{"formula": "Cd₂MnO₄", "sg": "Fmmm", "case": "pressure: 2.5 GPa", "xc": "r2SCAN meta-GGA", "magnetization M [μ_B/atom]": 0.00}
{"formula": "β-FePO₄", "xc": "HSE06 hybrid DFT", "remark": "not the ground state", "magnetization M [μ_B/atom]": 0.83}
{"formula": "L21 Co₂CrSi", "xc": "WC", "magnetization M [μ_B/atom]": 1.00}
{"formula": "Rb₂MnCu₃F₁₀", "sg": "P1̄", "xc": "r2SCAN meta-GGA", "magnetization M [μ_B/atom]": 0.25}
{"formula": "CoNiCu", "sg": "Imm2", "xc": "GGA-PBE", "magnetization M [μ_B/atom]": 0.76}
{"formula": "HfVS₃Se", "case": "freestanding sheet, fixed HfSnS₃Se cell", "xc": "DFT-LDA", "magnetization M [μ_B/atom]": 0.17}
{"formula": "EuInGa2", "sg": "I41/amd", "xc": "PBE+U", "magnetization M [μ_B/atom]": 1.80}
{"formula": "Cs6MnFeO5", "sg": "Cm", "xc": "r2SCAN meta-GGA", "magnetization M [μ_B/atom]": 0.08}
{"formula": "ErNbC₂", "sg": "R3̄m", "xc": "r2SCAN meta-GGA", "magnetization M [μ_B/atom]": 0.74}
{"formula": "CoNi₃", "sg": "Cmmm", "case": "-1% (001) biaxial strain", "xc": "vdW-DF-cx", "magnetization M [μ_B/atom]": 0.87, "observed": "unstrained CoNi3 (alloy, Fm-3m): saturation moment per atom = 0.9625 μB (magnetic induction)"}
{"formula": "FePt", "sg": "R3̄m", "case": "alternating spin-up and spin-down (0001) planes", "xc": "GGA-PBEsol", "magnetization M [μ_B/atom]": 0.00, "observed": "FePt (P4/mmm): saturation moment per atom = 1.7 μB (magnetization)"}
{"formula": "Fe₃NiB₄", "sg": "Pmn2₁", "xc": "GGA-PBEsol", "magnetization M [μ_B/atom]": 0.29}
{"formula": "LiMn₂InTe₄", "sg": "I4̄2m", "xc": "rSCAN", "magnetization M [μ_B/atom]": 0.00}
{"formula": "Pb2ZrRuO6", "sg": "P4mm", "xc": "RPBE", "magnetization M [μ_B/atom]": 0.19}
{"formula": "SrMnO₃", "sg": "I4/mcm", "xc": "GGA-PBE", "magnetization M [μ_B/atom]": 0.00}
{"formula": "CoPt₃Cu₃", "sg": "Imm2", "case": "+2.25% (001) biaxial strain", "xc": "GGA-PBEsol", "magnetization M [μ_B/atom]": 0.32}